{"formula": "SiSn", "sg": "Pmma", "case": "-2.4% biaxial strain in the (001) plane", "xc": "SCAN", "remark": "without LO-TO splitting", "highest zone-center phonon frequency [cm-1]": 444}
{"formula": "tetragonal AuIn", "sg": "P4/mmm", "case": "ε_[001] = +3%, uniaxial", "xc": "DFT (r2SCAN)", "remark": "without LO-TO splitting", "highest zone-center phonon frequency [cm-1]": 84}
{"formula": "tetragonal C2MoTa", "sg": "P4/mmm", "xc": "PET-MAD-S 1.6 (machine-learned potential)", "remark": "without LO-TO splitting", "highest zone-center phonon frequency [cm-1]": 526}
{"formula": "wurtzite InN", "sg": "P63mc", "case": "under biaxial strain of +0.5% in the (11-20) plane", "xc": "SevenNet-l3i5+D3(BJ) (machine-learned potential)", "remark": "without LO-TO splitting", "highest zone-center phonon frequency [cm-1]": 563, "observed": "InN (F-43m): highest zone-centre phonon = 457 cm⁻¹ (film, Raman scattering)"}